DFT (PBEsol) predicts that Hf3GeO8 [Pmm2] (at 12 GPa) (remark: doubtful) has a hole eff. mass (directional harmonic avg.) of 1.553 m₀.

DFT (PBEsol) predicts that V4Au5 [I4/mmm] has a D(E) averaged from about 0.2 eV below to about 0.2 eV above E_F of 0.787 states/eV per atom.

revTPSS predicts that SnPbCd2Zn4Te8 [Pm] (-2.4% biaxial strain in the (010) plane) has a calculated lowest direct band-gap energy E_dir of 1.281 eV.

DFT (PBE) predicts that IrZrP2 [P4/nmm] has a G_H of 45.20 GPa, a Hill-averaged Young's modulus of 123.9 GPa and a ν_H of 0.370.

DFT (PBE) gives antifluorite K2Te (+1% biaxial strain in the (110) plane, other dimensions held) an average nearest-neighbor distance of 3.584 Å, a shortest bond length from Te to its first coordination sphere of 3.584 Å and a largest Te–ligand distance in the first coordination shell of 3.599 Å.

PET-OMat-S+D3(BJ) (machine-learned potential) gives ordered Hf0.75Zr0.25S1.75Se0.25 [Cm] (+1.2% uniaxial strain along [010]) an energy relative to the unstrained structure of 1.241 meV atom⁻¹ and a σ_uniaxial (tensile > 0) of 1.480 GPa.

DFT (PBEsol) predicts that CSiO4 [C222_1] has a density ρ of 2.825 g/cm³, an average nearest-neighbor distance of 1.426 Å, a lattice parameter a of 6.263 Å, a b of 6.266 Å, a lattice constant c of 6.237 Å and an average C-site bond length (4 nearest neighbors) of 1.386 Å.

revPBE gives rock-salt HfN [Fm-3m] an atomic volume of 12 Å³ per atom. In experiments on it, the volume is 11.53 Å³/atom (diffraction).

DFT-LDA predicts that VReSe4 [P-6m2] has a calculated band gap of 0.0 eV.

DFT (PBE) predicts that cubic perovskite PbZrO3 has a calculated band gap of 2.3 eV.

DFT (PBEsol) gives OsPt2Ni [P4/mmm] a D(E) averaged from about 0.2 eV below to about 0.2 eV above E_F of 1.278 states/eV per atom, a G_H of 134.9 GPa, a Hill-averaged Young's modulus of 353.4 GPa, a c11 of 432.6 GPa, a c12 of 257.9 GPa and a c13 of 235.6 GPa.

HSEsol predicts that TiO2 [Pca2_1] (on the lattice of HfO2) has a calculated band gap of 3.4 eV. In experiments on unstrained TiO2 (anatase, I41/amd), the band gap is 3.2 eV.

PET-OMat-S (machine-learned potential) gives CrNbN2 [R-3m] a G_H of 111.7 GPa, a Hill-averaged Young's modulus of 296.8 GPa, a c11 of 513.2 GPa, a c12 of 237.2 GPa, a c13 of 199.9 GPa and a c33 of 353.9 GPa.

PW91 gives Ta [Im-3m] a D(E) averaged from about 0.2 eV below to about 0.2 eV above E_F of 1.363 states/eV per atom and a mean carrier speed at the Fermi energy of 5.852 10⁵ m/s.

MACE-MPA-0 (machine-learned potential) gives Ag5CuSn2 [Pmm2] (-1.5% biaxial strain in the (001) plane) an energy relative to the unstrained structure of 2.118 meV atom⁻¹ and a mean biaxial stress (tension positive) of -1.236 GPa.

DFT (PBEsol) gives pyrite-type MgTe2 (+1.5% biaxial strain in the (111) plane) a softest optical mode frequency at q = 0 (negative if unstable) of 52.62 cm^-1.

PET-OMat-S (machine-learned potential) gives Pd7Se2 [P2_1/c] (-2.4% biaxial strain in the (010) plane) an energy relative to the unstrained structure of 7.128 meV atom⁻¹ and a mean biaxial stress (tension positive) of -3.021 GPa.

DFT (PBEsol) predicts that ordered Mg0.5Zn0.5S0.5Se0.5 [P3m1] (at 3 GPa) has an atomic volume of 21 Å³ per atom.

AM05 gives CrB-type CaSi (-1% uniaxial strain along [010]) a D(E) averaged from about 0.2 eV below to about 0.2 eV above E_F of 0.454 states/eV per atom and a mean carrier speed at the Fermi energy of 3.636 10⁵ m/s.

SevenNet-l3i5 (machine-learned potential) gives ordered Mg0.5Zn0.5O [P3m1] (P3m1 order with 50% unlike pairs) an atomic volume of 12 Å³ per atom.

r2SCAN+rVV10 predicts that ZrTaC2 [R-3m] has a D(E) averaged from about 0.2 eV below to about 0.2 eV above E_F of 0.264 states/eV per atom and a mean carrier speed at the Fermi energy of 7.797 10⁵ m/s.

DFT (PBEsol) predicts that KYSn2O6 [Amm2] (at 2.5 GPa) has an atomic volume of 13 Å³ per atom.

r2SCAN meta-GGA gives a two-dimensional crystal of VTe2 a magnetization M of 0.3 μ_B/atom.

MACE-MPA-0 (machine-learned potential) predicts that KBiTi2O6 [Fm-3m] has a ΔE_f of -2.5 eV per atom.